Simulation summary

According to DFT (r2SCAN), VMn (space group Pm-3m) has a largest atomic magnetic moment of 2.62 Bohr magnetons, a saturation magnetization of 0.09 T and an absolute DOS spin polarization at E<sub>F</sub> of 6 %.
At the r2SCAN+rVV10 level, CrSeS (space group #12) shows a calculated density of 4.65 g/cm3, a formation energy ΔE<sub>cp</sub> relative to the most competing phases of 121 meV per atom, an atomisation energy per atom of 3.87 eV atom⁻¹ and an electronic density of states at the Fermi level N(E<sub>F</sub>) of 0.52 per eV per atom.
As measured, MoN2 (3-layer polytype, R3m) has a bulk modulus of 77 GPa (powder, 300 K, synchrotron XRD in diamond-anvil cell). At the DFT (r2SCAN) level, MoN<sub>2</sub> (space group #194) shows a bulk modulus B of 349 GPa.
According to DFT (r2SCAN), AlTiTaN4 (space group P4122) has a calculated smallest valence-to-conduction band separation at the same k-point of 1.36 eV.